crystal, symmetry, case, method, remark, result, experimental value
rhombohedral iron palladium selenide Fe₇PdSe₁₆ (202̄5) surface, R3̄, -, DFT (r2SCAN), -, surface energy 0.58 J/m2, -
tetragonal barium silver bismuth antimonide BaAg₂BiSb, P4/nmm, -, r2SCAN+rVV10, -, shear modulus 22 GPa; Young's modulus 58 GPa, -
tetragonal lead titanium oxide PbTiO₄, I4₁md, "neutral vacant Ti site (VTi), Ti-rich regime", r2SCAN+rVV10, -, formation energy 13.93 eV, -
tetragonal nickel silicide Ni₄Si (121) surface, I4/m, spin polarisation off, DFT (r2SCAN), -, surface energy 1.96 J/m2, -
orthorhombic dicerium tritelluride, Pnma, -, DFT (r2SCAN), -, volume 33.9 Å³/atom, -
NaAg3TiTe4, P-43m, -, r2SCAN+rVV10, -, shear modulus 4 GPa; Young's modulus 12 GPa, -
CaFe2O4-type monocalcium gallate, -, Ga interstitial (Gaᵢ), a hydrogen-like model (on r2SCAN's band mass), a hydrogen-like estimate, "defect's donor level by HSE06, below the conduction-band bottom 0.02 eV", -
Y4Se3S2, C2/m, -, DFT (PBEsol), -, formation energy -2.00 eV/atom, -
tetragonal Rh₂Pt₃ intermetallic, I4/mmm, -, DFT (r2SCAN), -, largest atomic moment 0.74 μB; magnetisation 0.00 T; size of the spin polarisation at Fermi level 0.00 %; lead of parallel spins over the best other order -8 meV per magnetic atom, -
perovskite calcium ruthenium trioxide (010) surface, -, -, DFT (r2SCAN), -, surface energy 1.41 J/m2, -
orthorhombic Zn₄Te₃Se, Pmm2, -, r2SCAN+rVV10, -, shear modulus 26 GPa; Young's modulus 68 GPa, -
monoclinic AgAlSeS, Cc, -, hybrid DFT (HSE06), -, computed least direct gap 2.70 eV; computed band gap with spin-orbit coupling 2.68 eV, -
tetragonal Li₃Ag₇Sn₂ intermetallic, I4/mmm, -, DFT (r2SCAN), -, formation energy -0.16 eV/atom, -
tetragonal scandium titanium nitride Sc₄TiN₅, I4/mmm, -, DFT (r2SCAN), -, density 4.52 g/cm³; energy above competing phases 15 meV/atom; cohesive energy 6.59 eV/atom; states at Fermi level 0.15 per eV per atom, -
cubic titanium tungsten cobalt germanide Ti₇WCo₁₆Ge₈, Fm3̄m, -, DFT (r2SCAN), -, volume 12.3 Å³/atom, -
beta-PbO, Pbcm, Tl on Pb's site, "the study of a defect (r2SCAN+rVV10, against HSE06's band edges, with one trapped carrier's self-interaction removed)", -, "defect's formation energy in mid-gap, under the growth that favours it 0.25 eV", -
Dy4Cu3Ga, R-3m, (01-15) surface, DFT (r2SCAN), -, surface energy 1.25 J/m2, -
Zr9VO20, P1, -, r2SCAN+U, -, shear modulus 57 GPa; Young's modulus 150 GPa, -
tetragonal silver zinc indium telluride AgZn₂InTe₄, I4̄, "neutral vacant Ag site (VAg), Ag-rich regime", r2SCAN+rVV10, -, formation energy 0.65 eV, -
orthorhombic Sn₁₆O₃₁S, Fmm2, -, r2SCANh, -, computed band gap 1.95 eV, -
ZnInAsSe, R3m, -, G0W0 with spin-orbit coupling, -, computed band gap 1.04 eV, -
monoclinic Nd₅AsSe₅, C2/m, -, DFT (r2SCAN), -, shear modulus 37 GPa; Young's modulus 92 GPa, -
CdZnSi2As4, I-4, (100) surface, DFT (r2SCAN), -, surface energy 0.77 J/m2, -
tetragonal MnCoGa₂ intermetallic, P4/mmm, -, DFT (r2SCAN), -, volume 12.8 Å³/atom, MnCoGa2 (Fm-3m): volume = 12.47 Å³/atom (diffraction)
monoclinic cesium lead antimonide Cs₃PbSb₃, Cm, -, r2SCAN+rVV10, -, density 5.16 g/cm³; energy above competing phases 47 meV/atom; cohesive energy 2.48 eV/atom; states at Fermi level 0.04 per eV per atom, -
tetragonal AgCuCdSiTe₄, I4̄, -, DFT (r2SCAN), -, density 5.76 g/cm³; energy above competing phases 10 meV/atom; cohesive energy 2.92 eV/atom, -
cubic niobium technetium arsenide NbTc₂As, Fm3̄m, -, RPBE, -, adsorption energy of H by RPBE -0.63 eV; adsorption energy of S by RPBE -2.97 eV, -
monoclinic Ag₃CdIn intermetallic, P2₁/m, (103̄)-oriented surface, DFT (r2SCAN), -, work function 4.22 eV, -
Gd3InSi, Cmmm, (010) surface, DFT (r2SCAN), -, work function 3.09 eV, -
triclinic Sn₂₄Ge₇O₃₇(SeO₃), P1, -, r2SCANh, -, net magnetic moment 0.00 μB/atom, -
monoclinic lithium zirconium oxide, -, "gap: HSE06, wavelength: 589, thickness: 500", r2SCAN with independent particles and HSE06's gap, -, spread of the onset of absorption between polarisations 0.05 eV; absorption coefficient at 589 nm 0.00 per μm; limiting solar efficiency of a film 500 nm thick 0.0 %; electronic permittivity by independent particles 3.68; Abbe number 41.9, -
Pb8Zr5Ti3O24, Pm, interstitial Al, the study of a defect in HSE06 (with r2SCAN's lattice and size correction), -, "defect's deepest level by HSE06, from the nearer band edge 0.85 eV", -